First-principles data

r2SCAN meta-GGA gives Nb3Ru4Ir (I4/mmm, tetragonal) a DOS within ~0.2 eV of E_F of 0.992 states/eV per atom.
HISS gives Ni3PtN (Pm-3m, cubic) an atomic volume of 10.7 Å³ per atom.
r2SCAN meta-GGA gives RbHS (Cmcm, orthorhombic) (+2% biaxial strain in the (001) plane, other dimensions held) an average nearest-neighbour interatomic distance of 2.016 angstrom, a shortest center-to-vertex distance in the S coordination polyhedron of 1.347 angstrom and a longest S bond length in the first coordination shell of 1.347 angstrom.
Experiment gives TiO2 (P42/mnm) a volume of 10.38 Å³/atom (diffraction). GFN1-xTB (tight binding) gives columbite TiO2 an atomic volume of 9.2 Å³ per atom.
HSE06 hybrid DFT predicts that BeAl2SiN4 (I-42m, tetragonal) has a theoretical E_g^dir of 4.710 eV.
DFT-LDA gives Y2ScAg (P4mm, tetragonal) (on the lattice of Y2ScZn) a DOS within ~0.2 eV of E_F of 1.412 states/eV per atom and a Fermi velocity averaged over the Fermi surface of 2.395 10⁵ m/s.
r2SCAN meta-GGA predicts that Ru4Al3Sn (Pmmm) has a dimensionless electron–phonon coupling λ_el-ph of 0.365 and an electron mean free path λ (300 K) of 8.397 nm.
HSE06 hybrid DFT predicts that LiHfRhPb (F-43m, cubic) has an atomic volume of 16.8 Å³ per atom.
DFT (PBEsol) gives MgZrRhIn (F-43m, cubic) a bulk modulus B_0 of 117 GPa.
r2SCAN meta-GGA gives Sr2ZrO3F2 (P4/nmm) a ⟨ε_∞⟩ of 3.084, a polarization-averaged long-wavelength refractive index of 1.756 and a birefringence (n_e − n_o) of -0.069.
SevenNet-0 (machine-learned potential) gives BiAgSeS (P3m1, trigonal) (on the lattice of YAgSeS) (remark: without LO-TO splitting) a highest Γ-point phonon frequency of 297 cm^-1.
Stillinger-Weber (force field) gives ordered Cd0.25Zn0.75Se0.5Te0.5 (R3m, rhombohedral) (remark: without LO-TO splitting) a highest Γ-point phonon frequency of 309 cm^-1.
WC predicts that Ti4C (Pm-3m, cubic) has an atomic volume of 14.7 Å³ per atom.
rMS-RPBEl predicts that YHfB4 (P6/mmm, hexagonal) (1 + 1 superlattice) has a DOS within ~0.4 eV of E_F of 0.222 states/eV per atom.
optB88-vdW gives L12 NbRu3 (Pm-3m, cubic) a wavenumber of the lowest-lying optical phonon at the Brillouin zone centre (negative if imaginary) of 125.4 cm^-1.
BEEF-vdW gives Ga4CN2O (I-42m, tetragonal) an atomic volume of 12.3 Å³ per atom.
vdW-DF-cx predicts that Pt3Ge (I4/mcm) (remark: doubtful: it includes the strain energy of another functional's geometry) has a formation enthalpy of -0.29 eV per atom.
DFT (PBEsol) predicts that ScZrZn2 (P4/mmm, tetragonal) has an elastic tensor component C13 of 86.72 GPa, an elastic tensor component C33 of 125.0 GPa, an elastic tensor component C44 of 74.42 GPa, a directionally averaged bare plasma frequency of 3.334 eV, a basal-plane Drude plasma energy ħω_p of 3.462 eV and a Drude plasma energy ħω_p along the c axis of 3.062 eV.
r2SCAN+D3(BJ) predicts that 1T-HfTe2 (P-3m1, trigonal) has an atomic volume of 30.8 Å³ per atom.
HSE06 hybrid DFT predicts that ordered BaGa0.5Al3.5 (P-4m2, tetragonal) (remark: without LO-TO splitting) has a highest Γ-point phonon frequency of 349 cm^-1.
DFT (PBEsol) gives InGa4AlNP5 (Cm, monoclinic) a formation enthalpy of -0.35 eV per atom.
r2SCAN meta-GGA predicts that LaAuSi2 (R-3m, rhombohedral) (on the lattice of LaRhSi2) has a room-temperature resistivity of 32.0 μΩ·cm.
AM05 gives Sc2HfC2 (Immm, orthorhombic) a formation enthalpy of -0.57 eV per atom.
r2SCAN meta-GGA predicts that TmBi2S4Br (P4/mmm, tetragonal) has a magnetic moment per atom of 0.22 μB/atom.
r2SCAN meta-GGA predicts that In3SbTe2 (Immm) (at 1.5 GPa) has a DOS within ~0.2 eV of E_F of 0.268 states/eV per atom.
MACE-MPA-0 (machine-learned potential) predicts that NaBeN (P63/mmc, hexagonal) (remark: without LO-TO splitting) has a highest Γ-point phonon frequency of 652 cm^-1.
r2SCAN meta-GGA gives Hf2RuPd (Fm-3m, cubic) a wavenumber of the lowest-lying optical phonon at the Brillouin zone centre (negative if imaginary) of 112.9 cm^-1.
r2SCAN+D3(BJ)-ATM predicts that Mg2TaN3 (C2/m, monoclinic) has a hole effective mass (harmonic mean over directions) of 0.517 m_e.
vdW-DF-cx predicts that MgTaIr2 (I4/mmm) has a formation enthalpy of -0.59 eV per atom.
HSE06 hybrid DFT predicts that Zr2TiAuN (P4/mmm, tetragonal) has a theoretical bandgap of 0.00 eV.
evGW0@r2SCAN gives LaAuS2 (Pnnm, orthorhombic) a theoretical E_g^dir of 2.492 eV.
DFT-LDA gives CaIn2PbI3Br3 (P1, triclinic) (remark: doubtful: it relaxed to a cell whose proportions differ from the given one's by over 8%) a CBM effective mass of 0.71 m_e.